ε-Fe2N-type tungsten semicarbide by HSE06 → density of states N(E) averaged over approximately E_F ± 0.2 eV 0.435 states/eV per atom
MgHg3RhNi (space group C2/m) by PBEsol → volume 19.6 A^3/atom
HfRh2Zn (space group Fm-3m) by PBEsol → EPC constant λ 0.101, electron MFP at 300 K 25.42 nm
NiAs-type scandium monotelluride, +1% equibiaxial strain in (11-20) by PBEsol → lowest Γ-point phonon frequency excluding acoustic modes (imaginary reported as negative) 117.0 cm⁻¹
GaCd2CuSe4 (space group I-4) by r2SCAN → lowest Γ-point phonon frequency excluding acoustic modes (imaginary reported as negative) 48.44 cm⁻¹
ordered InSe0.75S0.25 (space group R3m) by MS1 → reciprocal of the direction-averaged inverse hole effective mass 0.261 m₀
zirconium(IV) sulfide (ZrS2) (space group R-3m), +1% equibiaxial strain in (0001) by HSE06+D3(BJ) → calculated E_g^dir 2.329 eV
NaRbSe (space group P4/nmm) by HSE06 → calculated E_g^dir 2.945 eV
ordered Cs0.25Rb0.75Br0.75I0.25 (space group Amm2) by PBEsol → orientationally averaged electronic relative permittivity ε_r,∞ 2.680, zero-frequency electronic refractive index (directional average) 1.637
InZn2Mg4 (space group R-3m), fixed Mg4Au2In cell by HSEsol → calculated band gap E_g 0.00 eV
magnesium silicon nitride (MgSiN2) (space group Cm) by TPSS → calculated band gap E_g 2.54 eV [experiment: MgSiN2 (wurtzite-type superstructure, orthorhombic, Pna21): band gap = 5.6 eV (powder, X-ray absorption and emission spectroscopy)]
Ag3Na3Sb2 (space group R-3m), uniaxial [0001] strain of +1% by HSE06 → average Poisson strain -0.209 %
CdAg2SiSTe3 (space group Cm) by PBEsol (remark: without LO-TO splitting) → ω_max(Γ) 445 cm⁻¹
InPd3Au2 (space group P-6m2) by SOGGA → density of states N(E) averaged over approximately E_F ± 0.2 eV 1.199 states/eV per atom
ordered PbGe0.5Si2.5 (space group P3m1) by SCAN → ΔH_f 0.36 eV/atom
PtK2SeS (space group C2/c) by EV93 → CBM effective mass 0.66 m₀
Sn2CaSe2S (space group Amm2) by PBEsol (remark: doubtful: the cell and its end members may not have kept one structure) → ΔE_mix vs. I4/mmm CaSn2S3 and I4/mmm CaSn2Se3 5.727 meV atom⁻¹
Hg2Au2YMg (space group P-3m1) by HSE12s → lowest Γ-point phonon frequency excluding acoustic modes (imaginary reported as negative) 33.88 cm⁻¹
BeZn4S3Se2 (space group R3m) by HSE06 (remark: doubtful: it includes the strain energy of another functional's geometry) → ΔH_f -0.91 eV/atom
HgSrBaSb2 (space group Cmc21) by PBEsol → ΔH_f -0.88 eV/atom
SnPd2Zr (space group P63/mmc) by PET-OMAD-S (machine-learned potential) → elastic tensor component C44 47.91 GPa, VRH Poisson's ratio 0.342, longitudinal acoustic velocity (polycrystalline average) 4.701 km/s, transverse elastic wave velocity in the polycrystal 2.307 km/s, Debye temperature from elastic constants 293.6 K [experiment: SnPd2Zr (I4/mmm): Debye temperature = 197 K (polycrystal, calorimetric, T³ term of the low-temperature specific heat)]
hexagonal lanthanum(III) oxide (space group P-3m1), +3% [11-20] uniaxial strain, lateral dimensions fixed by PBEsol (remark: without LO-TO splitting) → ω_max(Γ) 429 cm⁻¹ [experiment: unstrained La2O3 (P-3m1): highest zone-centre phonon = 408 cm⁻¹ (single crystal, Raman spectroscopy)]
BaSeI (space group Immm), fixed BaTeI cell by PET-MAD-S 1.6 (machine-learned potential) → lowest Γ-point phonon frequency excluding acoustic modes (imaginary reported as negative) 40.78 cm⁻¹
In2BiSbTe4 (space group P2/m) by PET-OMAD-S (machine-learned potential) → polycrystalline shear modulus in the Voigt-Reuss-Hill approximation 17.90 GPa, aggregate Young's modulus Y (VRH) 46.56 GPa, VRH Poisson's ratio 0.301, longitudinal acoustic velocity (polycrystalline average) 2.969 km/s, transverse elastic wave velocity in the polycrystal 1.585 km/s, Debye temperature from elastic constants 167.4 K
Ag3CuNi (space group Cm), at 4 GPa by PBEsol (remark: without LO-TO splitting) → ω_max(Γ) 217 cm⁻¹
Mg3Cd3S2Se4 (space group P3m1) by r²SCAN+D3(BJ)-ATM → CBM effective mass 0.19 m₀
hexagonal yttrium(III) oxide (space group P-3m1), shear strain of +1.8% between the [0001] and [11-20] directions by r2SCAN → calculated E_g^dir 5.186 eV [experiment: unstrained Y2O3 (Ia-3): band gap = 5.6 eV (approximate value)]
Zn2Li2Ca (space group I4/mmm) by AM05 → density of states N(E) averaged over approximately E_F ± 0.2 eV 0.509 states/eV per atom
InAuHf (space group Cmcm) by TM → volume 20.9 A^3/atom
W3IrO8 (space group Immm) by PBEsol → bulk elastic modulus 281 GPa
MgCa3Se4 (space group Pm-3m) by LDA (remark: doubtful: it includes the strain energy of another functional's geometry) → ΔE_mix vs. Fm-3m MgSe and Fm-3m CaSe 37.26 meV atom⁻¹
SiN2 (space group Pa-3), uniaxial [110] strain of +0.5% by r2SCAN → strain-induced change in total energy 0.472 meV atom⁻¹, uniaxial stress (tension positive) 4.130 GPa